rock-salt aluminium nitride, at 1.5 GPa by GW (G0W0 from PBE) => calculated VBM–CBM gap 6.2 eV [experiment: AlN (phase not stated) at ambient pressure: band gap = 6.2 eV (extrapolated to 0 K, Varshni fit)]
TaZn2 (Fd-3m) by DFT (LDA) => calculated VBM–CBM gap 0.0 eV
C3 Si2 Ti1 (P3m1), -1.5% biaxial strain in the (0001) plane by DFT-HSE06 => calculated VBM–CBM gap 1.8 eV
In3 N6 Sc2 Y1 (P3m1) by WC => calculated VBM–CBM gap 1.1 eV
cuprite-type disilver oxide by PBE0 => calculated VBM–CBM gap 1.7 eV [experiment: band gap = 1.35 eV (approximate)]
Br1 Cl3 K4 (R-3m), +1% biaxial strain in the (0001) plane by DFT-r2SCAN => calculated VBM–CBM gap 5.2 eV
NiSi (Pmmn), +0.75% biaxial strain in the (001) plane by DFT-PBE => calculated VBM–CBM gap 0.0 eV [experiment: unstrained NiSi (Pnma): band gap = 0 eV (a metal, no gap)]
Ge2 N4 Si1 (I-42d), +3% uniaxial strain along [100] by revTPSS => calculated VBM–CBM gap 2.2 eV